First-principles data

rutile PbO2, under biaxial strain of +1.2% in the (100) plane | hybrid DFT (HSE06) | atomic volume 13.9 Å3/atom; vs experimental value: unstrained PbO2 (P42/mnm): volume = 13.88 Å³/atom (diffraction)